Compound & Space group & Case & measured & Method & Remark & Result \\
\hline
Ni-Fe compound NiFe & R-3m, No. 166 & (10-10) surface, 4.3 Å film & - & DFT (LDA) & - & calculated bandgap energy 0.00 eV \\
TaNbAsP (0 1 0) surface & Pc, No. 7 & 9.6 Å film & - & DFT (PBE) & - & E_surf 1.93 J m⁻² \\
Co-Fe compound CoFe & Cmme, No. 67 & - & CoFe (Pm-3m): volume 11.66 Å³/atom (diffraction) & WC & - & volume 11.0 Å3/atom \\
Ga2AlSbAs2 (1 0 0) surface & I-4m2, No. 119 & 6.2 Å film & - & optB88-vdW & - & IP 4.92 eV \\
CsCNS & Pnma, No. 62 & Ga_C center, 1 in 8 & - & DFT (PBEsol) & - & M_tot per cell 1 Bohr magnetons; maximum spin magnetic moment on a single atom 0.542 Bohr magnetons \\
B2 NiAl (1 1 0) surface & - & 8.2 Å film & - & DFT (PBE) & - & DOS near E_F (about ±0.2 eV) 0.527 states/eV per atom \\
Co-Bi compound CoBi & P63/mmc, No. 194 & neutral V_Bi center, 32-atom cell, Co-rich & - & DFT (r2SCAN) & - & formation enthalpy 3.47 eV \\
NbSiAs (1 0 0) surface & P4/nmm, No. 129 & 7.0 Å film & - & DFT (LDA) & - & work function φ 4.73 eV \\
NbSi2C3 & P3m1 & N substituting for C (next to 1 Nb and 3 Si), 1 in 12 & - & RPBE & doubtful: it includes the strain energy of another functional's geometry & substitution energy -1.40 eV \\
SrPbHfRuO6 & Pmmm, No. 47 & - & - & DFT (PBE) & - & density 8.327 g/cm³; mean nearest-neighbour (NN) spacing 2.175 angstrom; lattice constant a 4.066 angstrom; b lattice parameter 5.699 angstrom; c lattice constant 5.769 angstrom; average distance d_avg from Sr to the 12 nearest atoms 2.860 angstrom \\
beta-Ag2Te & - & neutral Cu_i center, 24-atom cell, Te-rich & - & DFT (r2SCAN) & - & formation enthalpy 1.02 eV \\
hafnium titanium oxide (HfTiO4) & C2/m, No. 12 & (1 0 0) surface, 5.1 Å film & - & DFT (PBE) & - & mean nearest-neighbour (NN) spacing 1.938 angstrom; slab thickness d between the centres of the outermost atoms 3.541 angstrom; shortest interatomic contact 1.851 angstrom \\